{"compound": "Ba2ZrPbO6", "space_group": "P4/mmm", "method": "LDA", "bulk modulus [GPa]": 154}
{"compound": "monoclinic Pd3Ni5Si8", "space_group": "Pm, No. 6", "method": "MACE-MPA-0 (machine-learned potential)", "formation energy [eV/atom]": -0.50}
{"compound": "cubic Sn", "space_group": "Pm-3m, No. 221", "method": "PBE", "volume [Å³/atom]": 30.0, "experimental value": "Sn (I41/amd): volume = 27.05 Å³/atom (diffraction)"}
{"compound": "orthorhombic TaW6", "space_group": "Fmmm, No. 69", "system": "under biaxial strain of +2% in the (010) plane, other dimensions fixed", "method": "EAM (force field)", "energy relative to the unstrained cell [meV/atom]": 25.44, "mean in-plane stress, positive in tension [GPa]": 12.00}
{"compound": "rhombohedral CrBr3", "system": "-0.5% biaxial strain parallel to (0001)", "method": "vdW-DF-C09", "net magnetic moment [μB/atom]": 0.75, "experimental value": "unstrained CrBr3 (R-3): saturation moment per atom = 0.75 μB (extrapolated to 0 K)"}
{"compound": "hexagonal GaBNP", "space_group": "P-6m2, No. 187", "method": "MACE-MPA-0 (machine-learned potential)", "remark": "doubtful: it includes the strain energy of another functional's geometry", "formation energy [eV/atom]": -0.13}
{"compound": "MgZnSi2N4", "space_group": "Pc", "system": "+2.4% uniaxial strain along [010]", "method": "HSE06", "computed smallest direct gap [eV]": 5.337}
{"compound": "WRe", "space_group": "Cmmm", "system": "-1% biaxial strain in the (100) plane", "method": "PBEsol", "longest distance from W to its first shell of neighbours [Å]": 2.702, "strain normal to the (100) plane [%]": 1.149}
{"compound": "hexagonal DyGd2Co7C2", "space_group": "P6_3/mmc, No. 194", "method": "PBE+U", "remark": "4f levels left out", "computed gap between filled and empty bands at the mesh's k-points, which can be wider than the band gap (0 if under 0.1 eV) [eV]": 0.00}
{"compound": "YSc2N3", "space_group": "P-3m1", "method": "LDA", "volume [Å³/atom]": 11.9}
{"compound": "rhombohedral Ba3RuFeO6", "space_group": "R-3c, No. 167", "method": "PBE+U", "lattice constant a [Å]": 10.27, "lattice constant c [Å]": 11.31}
{"compound": "orthorhombic HfVTi2O8", "space_group": "Cmm2, No. 35", "system": "under biaxial strain of +1% in the (100) plane, other dimensions fixed", "method": "optB86b-vdW", "largest spin moment on one atom [μB]": 0.905}
{"compound": "trigonal ordered Si0.5Ge0.25Sn0.25", "space_group": "P3m1, No. 156", "system": "-2.25% axial strain in the [1-100] direction", "method": "WC", "volume [Å³/atom]": 24.1}
{"compound": "triclinic ScInGeSiO7", "space_group": "P1, No. 1", "method": "LDA", "mean electron effective mass [m_e]": 0.46}
{"compound": "L12 Ni3Si", "system": "constrained to the Ni3Ge lattice", "method": "r²SCAN", "computed band gap [eV]": 0.00, "experimental value": "unstrained Ni3Si (Pm-3m): band gap = 0 eV (metallic, no gap)"}
{"compound": "hexagonal ordered W0.5Mo0.5Se2", "space_group": "P-6m2, No. 187", "system": "+0.8% biaxial strain parallel to (0001)", "method": "PBE+D3(BJ)", "remark": "without LO-TO splitting", "highest zone-center phonon frequency [cm-1]": 346}
{"compound": "rhombohedral Sb", "space_group": "R-3m", "system": "-1.5% biaxial strain in the (10-10) plane", "method": "PBEsol", "energy relative to the unstrained cell [meV/atom]": 2.738, "mean in-plane stress, positive in tension [GPa]": -1.052}
{"compound": "tetragonal Mn3S2Se", "space_group": "I-4m2, No. 119", "system": "under biaxial strain of -3.6% in the (001) plane, other dimensions fixed", "method": "PBE", "remark": "not the ground state", "mean distance to the nearest neighbour [Å]": 2.404, "shortest distance from Se to its first shell of neighbours [Å]": 2.503, "longest distance from Se to its first shell of neighbours [Å]": 2.503}
{"compound": "antiperovskite Ni3CdN", "method": "PBE", "density of states within about 0.2 eV of the Fermi level [states/eV per atom]": 0.692, "Drude plasma energy (mean over directions) [eV]": 3.257, "resistivity times mean free path, ρλ (mean over directions) [10⁻¹⁶ Ω m²]": 14.37}
{"compound": "MoN", "space_group": "C2/m", "method": "LDA", "remark": "doubtful: the average over energy may be far from the value at the Fermi level itself, and can even change the other way", "density of states within about 0.2 eV of the Fermi level [states/eV per atom]": 0.474}
{"compound": "trigonal ordered In0.125Al0.875N", "space_group": "P3m1, No. 156", "system": "-1% biaxial strain parallel to (10-10)", "method": "PBEsol", "hole mass (harmonic mean over directions) [m_e]": 0.802, "energy relative to the unstrained cell [meV/atom]": 2.698, "mean in-plane stress, positive in tension [GPa]": -3.814}
{"compound": "orthorhombic HfZr3CN3", "space_group": "Amm2, No. 38", "method": "AM05", "remark": "doubtful: it includes the strain energy of another functional's geometry", "formation energy [eV/atom]": -1.83}
{"compound": "monoclinic Mg3GeO4", "space_group": "C2/m, No. 12", "method": "rev-vdW-DF2", "density [g/cm³]": 3.570, "mean distance to the nearest neighbour [Å]": 1.952, "lattice constant a [Å]": 5.747, "lattice constant b [Å]": 5.434, "lattice constant c [Å]": 12.68, "β of the conventional cell [°]": 100.2}
{"compound": "trigonal Au3P", "space_group": "P-3m1, No. 164", "method": "PBEsol", "volume [Å³/atom]": 17.7}